tetragonal NiGa2O4 (nickel gallium oxide) (I4/mmm); r2SCAN+rVV10; density of states within about 0.2 eV of the Fermi level: 0.130 states/eV per atom; spin polarisation near the Fermi level: 63.28 %; largest spin moment on one atom: 1.408 μB
hexagonal MnAs (manganese monoarsenide) (P6_3/mmc), wurtzite starting geometry; PBEsol (remark: not the ground state); density of states within about 0.2 eV of the Fermi level: 0.963 states/eV per atom; mean Fermi velocity: 3.373 10⁵ m/s; spin polarisation near the Fermi level: -28.67 %; largest spin moment on one atom: 3.047 μB; energy relative to the Pnma structure: 439.5 meV/atom [observed: ordered moment 3.3 μB (for Mn, 4 K, neutron diffraction)]
orthorhombic ordered Sn0.75Ge0.25O2 (Immm), +0.75% uniaxial strain parallel to [010]; PBEsol; calculated band gap: 0.33 eV
GaSBr (Pmmn), -2.4% uniaxial strain along [010]; revPBE+D3; volume: 23.2 Å³/atom
rhombohedral VO (vanadium(II) oxide) (R-3m), -1% uniaxial strain parallel to [0001]; PBE; lattice constant a: 3.190 Å; lattice constant c: 6.529 Å; density: 5.795 g/cm³; mean distance to the nearest neighbour: 2.139 Å; shortest distance from O to its first shell of neighbours: 2.139 Å; longest distance from O to its first shell of neighbours: 2.139 Å [observed: unstrained VO (rock-salt, Fm-3m): density 5.758 g/cm³ (287 K)]
hexagonal LaPd2 (P6/mmm); PBEsol; density: 8.925 g/cm³; mean distance to the nearest neighbour: 2.795 Å; lattice constant a: 4.492 Å; lattice constant c: 3.746 Å; mean distance from the Pd site to its 3 nearest neighbours: 2.593 Å
rhombohedral AgCu3O2 (R-3m); PBE+U+D3(BJ); volume: 14.2 Å³/atom
hexagonal FeBC (P6_3mc), +1% (11-20) biaxial strain; PBE; volume: 8.1 Å³/atom